Simulation summary

r2SCAN meta-GGA gives scheelite ZrGeO<sub>4</sub> ((001) in-plane biaxial strain of -1.5%) (remark: without LO-TO splitting) a highest Γ-point phonon frequency of 818 cm-1. When unstrained ZrGeO4 (I41/a) is measured, the highest zone-centre phonon is 802 cm⁻¹ (powder, Raman spectroscopy).